- Al$_{2}$Si$_{4}$S$_{11}$ [P$\bar{1}$]: r2SCAN+D3(BJ) calculated minimum direct band gap 2.405 eV
- KLaSn$_{2}$O$_{6}$ [I$\bar{4}$2m], (001)-plane biaxial strain: +2%: HSE06@PBE calculated minimum direct band gap 3.024 eV
- K$_{3}$SbO$_{4}$ [P$\bar{4}$3n]: DFT-LDA calculated minimum direct band gap 2.659 eV
- C5H5ClIN [P21/m]: HSE06+D3 calculated minimum direct band gap 3.108 eV, m$_{h}$* (harmonic average over directions) 3.205 m0
- CsScS$_{2}$ [P6$_{3}$/mmc], pressurized to 2 GPa: DFT-LDA calculated minimum direct band gap 2.301 eV
- Ba$_{2}$MgMoO$_{6}$ [Fm$\bar{3}$m]: DFT (PBEsol) calculated minimum direct band gap 2.182 eV [observed: band gap 2.7 eV (powder, diffuse reflectance)]
- Al$_{3}$N$_{2}$As [I$\bar{4}$m2], (001)-plane biaxial strain: +0.75%: HSEsol calculated minimum direct band gap 0.907 eV
- InGa$_{3}$Al$_{3}$P$_{7}$ [R3m]: HSE03+SOC calculated minimum direct band gap 1.968 eV, m$_{h}$* (harmonic average over directions) 0.392 m0
- In$_{5}$Ga$_{3}$As$_{8}$ [Pm]: HSE06 hybrid DFT calculated minimum direct band gap 0.456 eV
- ScBi$_{2}$SeS$_{3}$Cl [Cm], (001)-plane biaxial strain: +1.5%: HSE06 hybrid DFT calculated minimum direct band gap 2.798 eV, total energy per atom referenced to zero strain 2.954 meV atom⁻¹, mean in-plane stress (negative in compression) 1.309 GPa
- CsRbLi$_{2}$SnO$_{4}$ [P$\bar{1}$]: DFT (PBEsol) calculated minimum direct band gap 2.770 eV
- RbTlAg$_{2}$Te$_{2}$ [P$\bar{3}$m1]: r2SCAN meta-GGA calculated minimum direct band gap 0.761 eV
- Cs$_{2}$PtBi$_{2}$ [Cmcm]: DFT (PBEsol) calculated minimum direct band gap 0.374 eV
- In4GeSb2Te [I-42m]: r2SCAN meta-GGA (remark: doubtful: the gap is so narrow that the bands may be crossed or inverted) calculated minimum direct band gap 0.066 eV
- TiSn3SSe7 [P3m1], at 3 GPa: r2SCAN+rVV10 (remark: doubtful: the gap is so narrow that the bands may be crossed or inverted) calculated minimum direct band gap 0.480 eV
- Tl2GeSe3 [P-1], +1.5% biaxial strain in the (001) plane, other dimensions held: r2SCAN meta-GGA calculated minimum direct band gap 1.654 eV [observed: unstrained Tl2GeSe3 (triclinic, P-1): band gap 1.7 eV]